Calculated properties

* L12 Ir3Ta: SCAN volume 14.3 Å³/atom; vs measured: volume = 14.67 Å³/atom (diffraction)
* ThCr2Si2-type As2BaCo2 (I4/mmm, tetragonal), ferromagnetic order: DFT (PBE) volume 19.9 Å³/atom
* PtSiTi (F-43m, cubic), under uniaxial strain of +1% in the [001] direction: RPBE volume 17.4 Å³/atom
* ordered In0.75Ga0.25Te0.5Se0.5 (F222, orthorhombic), (010) plane strained biaxially by +0.75%: DFT (PBE) volume 30.7 Å³/atom
* PbHfO3 (lead hafnium oxide) (P4mm, tetragonal): DFT-LDA volume 13.7 Å³/atom; vs measured: PbHfO3 (Pbam): volume = 13.97 Å³/atom (diffraction)
* ordered InP0.5Sb0.5 (P4/mmm, tetragonal): DFT (PBEsol) volume 24.2 Å³/atom
* HfLiZr2 (Pmm2, orthorhombic): DFT (PBEsol) volume 20.9 Å³/atom
* K2SnCl6 (Fm-3m), at 1 GPa: DFT (PBEsol) volume 25.7 Å³/atom; vs measured: K2SnCl6 (Fm-3m) at ambient pressure: volume = 27.45 Å³/atom (diffraction)